r2SCAN+rVV10 gives BaIr₂As₂ (P3₂21, #154) a V/N of 21.4 A^3/atom.

HSE06 with spin-orbit coupling gives CsZn₄As₃ (P4/mmm, #123) a ΔEg (smallest vertical gap minus band gap, HSE06 with SOC) of 0.00 eV and a HSE06 band gap reduction due to spin-orbit coupling of 0.11 eV.

DFT (r2SCAN) predicts that BeF2 (I-4) has a density ρ of 1.41 g cm⁻³, a decomposition energy ΔEd (compound minus competing phases) of 56 meV atom⁻¹ and a cohesion energy of 5.30 eV per atom. In experiments on BeF2 (amorphous), the density is 1.986 g/cm³ (298 K). In experiments on BeF2 (phase not stated), the cohesive energy is 359.4 kcal/mol.

hybrid DFT (HSE06) gives KIn₂Br₃ (Cmcm, #63) a computed minimum direct band gap of 2.12 eV.

a fit to the RPA's screening (on r2SCAN's bands) gives antifluorite K₂Te an inverse range of the dielectric screening of 1.04 Å⁻¹.

RPBE predicts that TaSCl₃ (P-1, #2) (compare: mixture) has a RPBE equilibrium volume of 39.23 A^3/atom and a RPBE enthalpy of formation ΔHf at 0 K of -1.231 eV per atom.

DFT (PBE) gives vysotskite (PdS) a V/N of 17.7 A^3/atom. Experimentally, it has a volume of 17.08 Å³/atom (diffraction).

hybrid DFT (HSE06) predicts that Mg3B2N4 (P42/mcm) has a computed minimum direct band gap of 3.64 eV.

hybrid DFT (HSE06) gives NaSnF3 (R-3) a computed band gap of 4.10 eV.

DFT (r2SCAN) gives K2Pu3O10 (I4/mmm) (remark: the magnetic order is undecided) a magnetization M of 0.40 Bohr magnetons per atom.

r2SCAN+rVV10 predicts that 1T-Li₂MnO₂ has a maximum local magnetic moment of 4.21 μ_B, a magnetization of 0.00 T and a magnetic energy difference ΔE = E_other − EFM (lowest-energy other order) of -35 meV per magnetic atom.

DFT (r2SCAN) predicts that Rh₇B₂ (C2/m, #12) has a V/N of 12.2 A^3/atom.

DFT (r2SCAN) gives KYHgSn (F-43m) a magnetization M of 0.00 Bohr magnetons per atom.

r2SCAN+U gives Fe11O16 (C2) a heat of formation of -1.64 eV per atom.

DFT (r2SCAN) gives Ni₃N (P6₃22, #182) a bulk modulus of 222 GPa.

DFT (PBE) predicts that tetragonal LiInO₂ has a V/N of 11.4 A^3/atom.

r2SCAN+rVV10 gives RbTl₄F₅ (I4/m, #87) a density ρ of 7.82 g cm⁻³, a decomposition energy ΔEd (compound minus competing phases) of 48 meV atom⁻¹ and a cohesion energy of 3.49 eV per atom.

DFT (PBE) gives LiSr₂Pt (Fm-3m, #225) a V/N of 27.5 A^3/atom.

DFT (r2SCAN) predicts that LiAlGeO₄ (I-4, #82) has a heat of formation of -2.44 eV per atom.

r2SCAN with the coupling to phonons gives LiCa₂Zn (Fm-3m, #225) an electronic heat capacity coefficient γel (r2SCAN functional) of 11.46 mJ/(mol K²).

hybrid DFT (HSE06) predicts that alpha-BeCl2 (Ibam) has a computed band gap of 7.85 eV.

hybrid DFT (HSE06) predicts that Cs₂HfSe₂S (Cmcm, #63) has a computed minimum direct band gap of 2.52 eV.

DFT (r2SCAN) gives YbAuGe (P63/mmc) a density ρ of 11.61 g cm⁻³, a decomposition energy ΔEd (compound minus competing phases) of 44 meV atom⁻¹, a cohesion energy of 3.90 eV per atom and a DOS at EF of 0.89 per eV per atom.

DFT (r2SCAN) gives Th4VS5 (R-3m) a density ρ of 8.66 g cm⁻³, a decomposition energy ΔEd (compound minus competing phases) of 108 meV atom⁻¹, a cohesion energy of 6.14 eV per atom and a DOS at EF of 0.46 per eV per atom.

DFT (r2SCAN) gives Ni(OH)₂ (Pmn2₁, #31) a density ρ of 4.17 g cm⁻³ and a cohesion energy of 4.06 eV per atom. In experiments on Ni(OH)2 (β, P-3m1), the density is 3.97 g/cm³.

PBE0 gives Sc(ClO₄)(SO₄) (Fmm2, #42) a heat of formation of -1.22 eV per atom.

r2SCAN+U+rVV10 gives Ga₂GeO₅ (Cc, #9) a V/N of 9.7 A^3/atom.

DFT (r2SCAN) predicts that NbSb (P6₃/mmc, #194) has a density ρ of 8.42 g cm⁻³, a decomposition energy ΔEd (compound minus competing phases) of 157 meV atom⁻¹, a cohesion energy of 4.69 eV per atom and a DOS at EF of 0.42 per eV per atom.

r2SCAN+rVV10 gives PaUO₄Cl₂ (P-1, #2) a bulk modulus of 53 GPa.

r2SCAN+U gives Fe3TiO6 (P-1) a magnetization M of 0.00 Bohr magnetons per atom.

hybrid DFT (HSE06) gives LiBe2AlO4 (I-4) a computed minimum direct band gap of 7.77 eV.

DFT (PBE) predicts that LiB6 (F-43m) has a bulk modulus of 190 GPa.